DFT results

formula  space group  functional  compression modulus [GPa]  experiment
Zn₂Ru₄Si₃  I4/mmm  r²SCAN  208  -
TaMo4C5  P63/mmc  r²SCAN  352  -
LiIrAl2  Fm-3m  r²SCAN  148  -
BeLi₂O₂  P2₁/c  r²SCAN  84  -
Cu2MgI4  I-42m  r2SCAN+rVV10  25  -
V₂CaO₆  C2/m  r²SCAN  34  bulk modulus = 49.1 GPa (powder, high-pressure synchrotron X-ray diffraction)
Ga₃Li₃As₄O₁₂  P2₁2₁2  r²SCAN  45  -
Ni₃₀BiLiO₃₂  P4/mmm  r2SCAN+U  201  -